DFT results

orthorhombic ScGaTe2H2 (Pmm2) by PBE (remark: doubtful: it includes the strain energy of another functional's geometry) -> enthalpy of formation -0.31 eV atom⁻¹
ZrSnSe4, 2D form, biaxial strain ε∥ = +1.2% by PW91 -> electron work function 5.93 eV
InPO3 (R3m), +0.75% uniaxial strain along [11-20] by HSE06@PBE -> calculated smallest valence-to-conduction band gap at the same k-point 2.117 eV
A15 Mo3Ga (Pm-3n) by r2SCAN -> V/N 15.1 Å³ per atom [experiment: volume 15.06 Å³/atom (30 K, diffraction)]
monoclinic LiAg2FeF6 (P2_1/c) by r2SCAN -> net spin moment 0.50 μ_B/atom
Sr2ZrTiO6 (I4/m), +1.5% biaxial strain in the (100) plane by rigid-ion Morse (force field) -> V/N 13.3 Å³ per atom
trigonal W2Mo2SeTe7 (P3m1) by PW91 (remark: doubtful: it includes the strain energy of another functional's geometry) -> enthalpy of formation -0.23 eV atom⁻¹
trigonal In2GaSbAs2 (P3m1) by PBE -> enthalpy of formation -0.22 eV atom⁻¹
SrCaMg4Bi4 (P2/m) by PBEsol -> V/N 30.4 Å³ per atom
InGa3Sb4 (Pm) by PBE -> enthalpy of formation -0.13 eV atom⁻¹
orthorhombic Ta3NbC4 (Cmmm), -1.5% [001] uniaxial strain by PBEsol -> average DOS within approximately ±0.2 eV of the Fermi level 0.324 states/eV per atom
MgZn3O4 (P3m1), -1% biaxial strain in the (10-10) plane by PBEsol -> me* 0.21 m₀
GeSe2 (Fdd2), +1.5% biaxial strain in the (001) plane by PBE -> length of lattice vector a 11.93 Å, lattice parameter b 24.51 Å, lattice parameter c 8.346 Å, mass density 3.764 g/cm3, avg. NN distance rNN 2.399 Å, minimum first-shell coordination distance d_min of Ge 2.397 Å [experiment: unstrained GeSe2 (amorphous): density 4.16 g/cm³ (293 K)]
rock-salt PbTe (Fm-3m), -2.4% uniaxial strain along [001] by GFN1-xTB (tight binding) -> strain energy Es 18.92 meV per atom, axial stress under uniaxial loading (tensile positive) -8.751 GPa
tetragonal Mn2Cu3Ni3 (P-4m2) by LDA -> largest atomic spin magnetic moment 3.321 μ_B
C11b Cr2Al (I4/mmm) by SevenNet-l3i5 (machine-learned potential) -> enthalpy of formation -0.20 eV atom⁻¹ [experiment: formation enthalpy -32.7 kJ/mol (C11)]
Ag2ZnPbS4 (I-42m), +2.4% biaxial strain in the (100) plane by PBE+D3(BJ) -> strain energy Es 3.114 meV per atom, average in-plane stress (σxx + σyy)/2 (tensile > 0) 0.879 GPa
AgIn3 (P-6m2) by PBE -> ρλ figure of merit for basal-plane transport 9.377 10⁻¹⁶ Ω m², (ρλ)_c 9.837 10⁻¹⁶ Ω m²
orthorhombic MgHg2Zn2S5 (Imm2) by MACE-MPA-0 (machine-learned potential) -> K0 57 GPa
Mn3AlC (Pm-3m), spins alternating (111) planes by PBEsol -> V/N 10.7 Å³ per atom
monoclinic Pb4Zn2SeTe5 (Pm), -2.4% isotropic strain within the (010) plane by PBE -> strain energy Es 5.389 meV per atom, average in-plane stress (σxx + σyy)/2 (tensile > 0) -1.034 GPa
wurtzite AlSb (P63mc) by LDA -> lowest Γ-point phonon frequency excluding acoustic modes (imaginary reported as negative) 44.87 1/cm
WO2Cl2 (Pmc21), -2% uniaxial strain along [100] by r²SCAN+rVV10 (remark: doubtful) -> me* 0.67 m₀
rhombohedral lithium hexafluoroarsenate (LiAsF6) (R-3), -2% [11-20] uniaxial strain by PET-OMAD-S (machine-learned potential) -> strain energy Es 0.431 meV per atom, axial stress under uniaxial loading (tensile positive) -0.581 GPa